According to r²SCAN, C15 ZrV2 in Fd-3m has a binding energy per atom relative to free atoms of 4.94 eV atom⁻¹. According to HSE06, LaB4 in P4/mbm has a lattice parameter along the a axis of 7.293 Å and a unit cell dimension c of 4.170 Å. In the lab, it shows a = 7.3, c = 4.17 Å (ThB4 type). At the LDA level, m-LaNbO4 shows an ε_s of 21. Experimentally, it has a static permittivity of 19.3 (ceramic, at microwave frequency). According to HSE06 with spin-orbit coupling, Nb3Se5Cl7 in P21/m (on the r2SCAN+rVV10 structure) has a computed E_gap of 2.0 eV. As measured, it has a band gap of 1.49 eV (monoclinic, 300 K). At the revPBE+D3 level, rocksalt EuSe shows a rigidity modulus μ of the isotropic aggregate of 35.3 GPa, an isotropic Young's modulus of 84.9 GPa, an aggregate Poisson's ratio of 0.205, an elastic modulus C11 of 140 GPa, an elastic modulus C12 of 1.9 GPa and an elastic modulus C13 of 1.9 GPa. Experimentally, it has a C11 of 116 GPa (cubic, 77 K) and a C12 of 12 GPa (cubic, 77 K). At the RPBE level, rocksalt PbTe in Fm-3m shows an incompressibility of 34 GPa. As measured, it has a bulk modulus of 41 GPa (cubic, polycrystal, 293 K). According to vdW-DF3-opt2, Th3P4-type La3S4 has a V/N of 23 Å³/atom. Experiment gives it a volume of 23.52 Å³/atom (diffraction). According to r2SCAN0, BaIn2O4 in P21/c has a lattice parameter along the a axis of 10.356 Å, a cell length b of 5.803 Å, a unit cell dimension c of 14.383 Å and an interaxial angle β of 110.19 °. At the r2SCAN+D3 level, KV4O10 in Cmcm shows a lattice parameter along the a axis of 3.640 Å, a cell length b of 11.457 Å and a unit cell dimension c of 18.723 Å. Experimentally, it has a = 3.678, b = 11.612, c = 18.633 Å (diffraction, on the paper's own axes). According to HSE06, corrected for spin-orbit coupling, SnF4 in I4/mmm has a computed E_gap of 5.8 eV. At the optB86b-vdW level, Cu2CdSiS4 in Pmn21 shows a V/N of 19 Å³/atom. Measurements on it find a volume of 19.24 Å³/atom (diffraction). At the SCAN level, La2O2Te in I4/mmm shows a heat of formation of -3.3 eV atom⁻¹. According to r2SCANh, powellite (CaMoO4) has a lattice parameter along the a axis of 5.215 Å and a unit cell dimension c of 11.366 Å. When CaMoO4 (I41/a) is measured, a = 5.226, c = 11.43 Å (scheelite, 298 K, X-ray diffraction). According to r2SCAN+D4, KEuPSe4 in P21/m has a spin moment per Eu atom of 6.85 Bohr magnetons. At the DD-RSH-CAM with spin-orbit coupling level, macedonite (PbTiO3) (based on the r2SCAN crystal structure) shows a computed minimum direct energy gap of 4.12 eV. At the AM05, Reuss's bound, as under hydrostatic pressure level, tetragonal CsPb2Br5 shows an incompressibility of 10 GPa. As measured, it has a bulk modulus of 11.5 GPa (tetragonal layered, high-pressure diffraction). At the rVV10 level, EuGa2Se4 in Fddd shows a spin moment per Eu atom of 6.79 Bohr magnetons. According to HSEsol, YbTe in Fm-3m has an incompressibility of 42 GPa. Measurements on it find a bulk modulus of 46 GPa. At the B3LYP level, CsCl-type ZrIr shows a net spin moment of 0.1 Bohr magnetons per atom. According to B3LYP, BaSO4 in Pnma has an incompressibility of 51 GPa. Experiment gives it a bulk modulus of 55 GPa (barite, 298 K, adiabatic, Voigt-Reuss-Hill average). According to r2SCAN0, natalyite (NaVSi2O6) (remark: in its own antiferromagnetic order) has a net spin moment of 0.0 Bohr magnetons per atom. At the r2SCAN+D4 level, KCu4AsS4 in P21 shows a heat of formation of -0.5 eV atom⁻¹. According to optB86b-vdW, paratellurite (TeO2) has a lattice parameter along the a axis of 4.838 Å and a unit cell dimension c of 7.528 Å. In the lab, it shows a = 4.81, c = 7.613 Å (paratellurite, tetragonal). According to r²SCAN, lacunar spinel AlV4S8 in F-43m has a V/N of 18 Å³/atom.